BaCaHfO$_4$ (space group Pnma) / a calculation of effective masses (r²SCAN on HSE06's structure, without spin-orbit coupling) / splitting between the spin-up and spin-down conduction band minima: 0.00 eV / splitting between the lowest and next conduction bands at the conduction band minimum: 0.09 eV / minimum energy spacing between the highest and second-highest valence bands near the band edge: 0.00 eV / hole effective mass in the lightest direction: 3.38 m_0 / maximum eigenvalue of the hole effective-mass tensor: 13.31 m_0 / energy separation between the VBM and the opposite-spin valence band edge: 0.00 eV
KSr2Cr4P4 (space group I4mm) / r²SCAN+rVV10 / density ρ: 3.66 g cm⁻³ / energy relative to competing phases: 15 meV per atom / atomisation energy per atom: 3.79 eV per atom / DOS at the Fermi level: 0.50 per eV per atom
ScHf5Pd16Si7 (space group I4mm) / LDA / formation energy from the elements: -0.89 eV per atom
BaGa$_4$La$_3$ (space group Pmmn) / r²SCAN+rVV10, harmonic / lowest optical phonon frequency ω$_{opt}$(Γ) in r2SCAN (< 0 if imaginary): 13 cm^-1 / max. phonon frequency at q = 0 (r2SCAN, without NAC): 193 cm^-1 / lowest cell-doubling phonon frequency (r2SCAN, negative if imaginary): 7 cm^-1 / r2SCAN most negative phonon frequency (0 if no imaginary modes): 0 cm^-1 / max. phonon freq. (r2SCAN): 193 cm^-1 / ⟨ω$_{ph}$⟩ (r2SCAN): 101 cm^-1
BaBiNO$_5$ (space group Cm), Si incorporated on the N sublattice / r²SCAN, against HSE06's band edges / trap depth of the deepest defect level, relative to the nearest band edge: 0.89 eV / dopant acceptor ionisation energy from the valence-band edge: 0.89 eV
Sc$_2$Se$_4$Zn (space group P6$_3$mc) / r²SCAN+rVV10 / density ρ: 4.76 g cm⁻³ / energy relative to competing phases: 24 meV per atom / atomisation energy per atom: 4.61 eV per atom
CuGaSeTe (space group I2$_1$2$_1$2$_1$) / r²SCAN+rVV10 / G-modulus: 29 GPa / Young modulus: 77 GPa
CaNb$_2$O$_4$ (space group Cmm2), temperature: 1200 / PET-MAD / maximum minus minimum axial CTE (300–1200 K, uMLIP MD): 3.6 ppm/K
ordered Mg$_{0.75}$Zn$_{0.25}$O (space group Pm$\bar{3}$m) / QSGW with the vertex / quasiparticle band gap from QSGW including vertex corrections: 5.99 eV / minimum vertical gap E$_g$,dir at the vertex-corrected QSGW level: 7.19 eV
CHfO$_2$Sc$_2$ (space group P6$_3$/mmc) / LDA / volume: 11.2 Å3/atom
CuIrPr$_2$ (space group P2$_1$/m) / PBEsol (remark: 4f moments left out) / net spin moment: 0.00 μ_B/atom
Ag$_7$Al$_7$HfNiTe$_{16}$ (space group P2) / HSEsol / volume: 29.4 Å3/atom
Li2SnO3 (space group C2/m) / G0W0 from r²SCAN (with r²SCAN's spin-orbit coupling added) / computed direct QP gap (G₀W₀+SOC): 6.17 eV / lowest direct bandgap relative to the fundamental bandgap (one-shot GW with spin-orbit interaction): 0.15 eV
MoNaPb$_{12}$S$_{14}$ (space group R$\bar{3}$) / r²SCAN+rVV10 (remark: the magnetic order is undecided) / maximum atomic magnetic moment μ$_{max}$: 2.05 μB / spontaneous magnetization: 0.05 T / FM stabilisation energy against the most favourable competing order: 1 meV per magnetic atom
ClLiMg$_7$Te$_7$ (space group P$\bar{4}$) / HSE06 / computed electronic band gap: 2.81 eV
Y4Mg3Si2 (space group P2/m) / a learned potential, on a structure that the potential relaxed and DFT didn't / V$_{MLIP}$ (MLIP-relaxed geometry, not DFT-relaxed): 24.58 Å3/atom / energy of formation ΔE$_f$ from a machine-learned interatomic potential at the geometry optimized with that potential rather than DFT: -0.326 eV per atom / energy relative to competing phases from a machine-learning potential, on a geometry optimized with the potential but not with DFT: 170 meV per atom
CuTe$_4$ThY (space group P2/m) / HSE06 / computed minimum vertical gap between the valence and conduction bands: 1.47 eV / computed E$_g$^SOC: 1.18 eV
BaLi$_4$Zn (space group Pmmm) / r2SCAN / density ρ: 2.47 g cm⁻³ / energy relative to competing phases: 29 meV per atom / atomisation energy per atom: 1.68 eV per atom / DOS at the Fermi level: 0.58 per eV per atom
Hf$_2$HgN$_2$Y (space group P6$_3$/mmc), (0001)-oriented surface / r2SCAN / surface formation energy: 1.90 J/m2
NaSc36As32Te8 (space group No. 12) / r²SCAN+rVV10 / volume: 21.9 Å3/atom
InN$_3$Ti$_4$ (space group P6$_3$/mmc), (10$\bar{1}$2)-oriented surface / r2SCAN / workfunction: 3.28 eV
CdSe$_4$Y$_2$ (space group Imma), neutral vacant Se site / r²SCAN+rVV10 / vacancy-induced Δμ$_{tot}$: 0.00 μB
V3O7 (space group C2), (201) surface / r2SCAN (remark: perhaps lowered by a distortion) / surface formation energy: 0.30 J/m2
RhTe (rhodium monotelluride) (space group P6$_3$/mmc), (11$\bar{2}$0)-oriented surface / r²SCAN+rVV10 / workfunction: 4.66 eV
Cu$_2$GeS$_2$Te$_2$Zn (space group P1), (1$\bar{1}$1)-oriented surface / r²SCAN+rVV10 (remark: may be polar) / surface formation energy: 0.59 J/m2
AlGa$_2$P$_3$ (space group Cc) / r2SCAN / formation energy from the elements: -0.60 eV per atom
CsInSe (space group Cmcm) / r2SCAN / formation energy from the elements: -0.97 eV per atom
CsLiO (space group P4/nmm), gap: G0W0 / the Bethe-Salpeter equation (on r²SCAN's bands) / S$_1$ exciton binding energy (BSE): 0.386 eV / splitting between the lowest singlet and the lowest bright exciton: 0.000 meV / energy spacing from the lowest singlet exciton (S$_1$) to the first nondark one: 0.000 meV / total oscillator strength per unit volume of the lowest-energy bright exciton: 0.53 per nm³ / lowest bright exciton oscillator strength for optimally polarised light: 0.8 per nm³ / E(S$_1$) − E(T$_1$): 10.8 meV
Cu$_6$Sn$_5$ (space group C2/c) / r²SCAN+rVV10 / volume: 17.4 Å3/atom; vs expt.: volume 17.78 Å³/atom (diffraction)
As$_2$GaNaSr$_4$Te$_3$ (space group P2$_1$/c) / HSE06 / computed electronic band gap: 1.90 eV
O$_{48}$Te$_{15}$U (space group R$\bar{3}$), (02$\bar{2}$1)-oriented surface / r2SCAN (remark: may be polar) / surface formation energy: 1.34 J/m2
O$_7$Sn$_2$Sr$_3$ (space group Cmc2$_1$) / r2SCAN / bulk elastic modulus: 137 GPa